First-principles data

Compound, Symmetry, System, measured, Theory, Remark, Result
CdMnAl4Se8, P-4, -, -, "r2SCAN, with faces that a learned potential relaxed and DFT didn't", -, "nanoparticle formation energy ΔE_f at a size of 5 nm, using slab models relaxed only with a machine-learned interatomic potential -0.847 eV atom⁻¹"
BiGeTe3, R-3, -, -, rev-vdW-DF2, -, density 6.55 g/cc; ΔE vs. competing phases 10 meV/atom
mullite-type Bi2Fe4O9, -, -, -, r²SCAN, -, formation energy per atom -1.55 eV atom⁻¹
TiNbOs, Cmcm, -, -, r²SCAN, -, K_0 226 GPa
Sc2Zr5O13, R3, -, -, PBEsol, -, K_0 208 GPa
Bi5S8(210), F-43m, -, -, r2SCAN+rVV10, perhaps lowered by a distortion, E_surf 0.31 J m-2
calcium ferrite-type SrIn2O4, -, -, band gap = 3.6 eV (tunnel structure), DD-r2SCANH with spin-orbit coupling, -, calculated band gap E_g 4.49 eV
AgCdBr3(011), P21, -, -, r2SCAN+D4, -, E_surf 0.17 J m-2
Ni8GaAs2(011), Immm, spin-unpolarized, -, PBEsol, -, E_vac − E_F 4.70 eV
Ba3Lu4O9(01-12), R32, -, -, the study of adsorption in HSE06+D4 (starting from r2SCAN's structures), -, adsorption energy ΔE_F calculated with HSE06+D4 -0.091 eV
zinc-blende CdTe(110), F-43m, -, "ionisation energy = 5.78 eV ((110) face); CdTe (zinc blende, F-43m): electron affinity = 4.3 eV", r2SCAN+rVV10, -, semilocal ionization energy 5.50 eV; electron affinity χ from a semilocal functional 4.33 eV
Ho2SnTe(001), I41/amd, -, -, r²SCAN, -, E_vac − E_F 3.96 eV
CsGaH3, C2/m, Zn on Ga's site, -, "r2SCAN, against HSE06's band edges", -, "donor ionization energy ΔE_D from the conduction band edge 1.89 eV; ionization energy of the deepest defect level, measured from the nearer band edge 1.89 eV; dopant acceptor level above the VBM 2.23 eV"
ordered K1.5Na0.5Se(011), P21/m, -, -, r2SCAN+rVV10, -, E_surf 0.39 J m-2
A15 Nb3Ge, Pm-3n, -, "band gap = 0 eV (A15, a metal, no gap)", HSE06, -, calculated band gap E_g 0.00 eV
CsGeSe3, P-1, -, -, r2SCAN+rVV10, -, elastic shear modulus 6 GPa; E 17 GPa
Cu4O(AsO4)2, P21/c, -, -, r²SCAN, -, formation energy per atom -1.00 eV atom⁻¹
CaAlO(BO3), Ccc2, (010) surface, -, r²SCAN, -, ΔE_ads(NH3) at a metal/metalloid cation site -0.74 eV
Er2Al(103), Pnma, -, -, r²SCAN, -, E_surf 1.29 J m-2
LaBi3Ti3O12, Pc, -, -, DD-RSH-CAM with spin-orbit coupling, -, calculated band gap E_g 4.33 eV
InAlO2, R-3m, no spin, -, r²SCAN, -, density 5.33 g/cc; E_coh per atom 4.51 eV atom⁻¹; density of states at the Fermi level 0.041 per eV per atom
HgIn2Se3, C2/m, -, -, r2SCAN+rVV10, -, static dielectric constant for point-charge screening 10.4
CdAl4As4S, Pmn21, carriers: holes, -, "HSE06 with spin-orbit coupling where it matters, at 300 K", -, "m*_DOS,h (HSE06) 0.65 mₑ"
PbTi2O6, Pbcn, -, -, r²SCAN, -, formation energy per atom -2.53 eV atom⁻¹
Tc2FeCo, F-43m, -, -, r²SCAN, -, density 9.72 g/cc; ΔE vs. competing phases 227 meV/atom; E_coh per atom 5.35 eV atom⁻¹; density of states at the Fermi level 0.79 per eV per atom
NiIr3Si2, P21/m, -, -, r²SCAN, -, density 14.93 g/cc; ΔE vs. competing phases 71 meV/atom; E_coh per atom 6.38 eV atom⁻¹; density of states at the Fermi level 0.52 per eV per atom
ordered Sc2Se2.5S0.5, C2/m, -, -, r2SCAN+rVV10, -, total magnetic moment per atom 0.00 μB/atom
Tl3NbTe4, I-43m, -, -, r2SCAN+rVV10, -, mean atomic volume 35.4 A^3/atom
Sc2Te, Pnma, -, -, r2SCAN+rVV10, -, total magnetic moment per atom 0.00 μB/atom
CaRh2, Fd-3m, -, -, r2SCAN+rVV10, -, mean atomic volume 17.4 A^3/atom
BaSrZnWO6, F-43m, -, "BaSrZnWO6 (Fm-3m): band gap = 3.5 eV (powder, 295 K, diffuse reflectance)", HSE06, -, calculated minimum direct band gap 4.65 eV; calculated E_g (with SOC) 4.52 eV; density 7.29 g/cc; ΔE vs. competing phases 16 meV/atom
Sc3Ge7, Cmmm, -, -, r²SCAN, -, formation energy per atom -0.45 eV atom⁻¹